Computed values

| Formula | Space group | System | Functional | Remark | Result | experiment |
|---|---|---|---|---|---|---|
| MoSSe | P-6m2 | - | LDA | - | V/N 18.2 A^3/atom | - |
| trigonal Al3CoRh4 | P3m1, no. 156 | - | PET-OMat-S (machine-learned potential) | - | ΔEf -0.47 eV/atom | - |
| W6AlSiC4 | P-6m2 | +2% uniaxial strain along [1-100], other dimensions held | GGA-PBEsol | - | average nearest-neighbor distance ⟨dNN⟩ 2.227 angstrom; min. W–1NN distance 2.094 angstrom; longest W–neighbour distance in the first coordination sphere 2.219 angstrom | - |
| clinoenstatite (MgSiO3) | - | -0.8% equibiaxial strain in (010) | GGA-PBEsol | - | V/N 10.3 A^3/atom | unstrained MgSiO3 (P21/c): volume = 10.61 Å³/atom (diffraction) |
| monoclinic GeSi3O8 | C2, no. 5 | uniaxial strain ε = -0.5% along [010] | GGA-PBEsol | - | V/N 14.7 A^3/atom | - |
| FeSi-type MnSi | - | - | PET-OMat-S (machine-learned potential) | - | V/N 11.6 A^3/atom | volume = 11.82 Å³/atom (diffraction) |
| monoclinic MoW2Nb | Pm, no. 6 | - | GGA-PBE | doubtful: it includes the strain energy of another functional's geometry | ΔE relative to the P2/m configuration 0.637 meV/atom | - |
| monoclinic MoTiN2O2 | C2/m, no. 12 | (010) biaxial strain, ε∥ = +1%, ε⊥ = 0 | GGA-PBEsol | - | average nearest-neighbor distance ⟨dNN⟩ 1.850 angstrom; min. O–1NN distance 1.814 angstrom; longest O–neighbour distance in the first coordination sphere 1.938 angstrom | - |
| HfNb2CrC4 | R3m | - | GGA-PBEsol | - | ΔEf -0.51 eV/atom | - |
| trigonal Sn7Si5 | P3m1, no. 156 | -1% equibiaxial strain in (0001) | GFN1-xTB (tight binding) | - | V/N 28.3 A^3/atom | - |
| rhombohedral GeS | R3m, no. 160 | - | PBEsol0 | doubtful: the step to a band edge, which was taken from another method's bands, may not hold here | computed energy band gap 0.76 eV | GeS (Pnma): band gap = 1.65 eV |
| Si3Ge5 | Pm | - | HSE | - | computed energy band gap 0.95 eV | - |
| Lu4Fe3C6 | R-3m | - | GGA-PBE | - | a 5.383 angstrom; cell parameter along the c axis 21.00 angstrom | - |
| AuInO2 | P63/mmc | - | GGA-PBEsol | doubtful | DOS near EF (about ±0.2 eV) 0.064 states/eV per atom | - |
| Li2SrNb2S7 | I4/mmm | - | GGA-PBEsol | - | V/N 19.6 A^3/atom | - |
| monoclinic Hg4SSe2Te | Cm, no. 8 | - | GGA-PBEsol | - | ΔEf -0.16 eV/atom | - |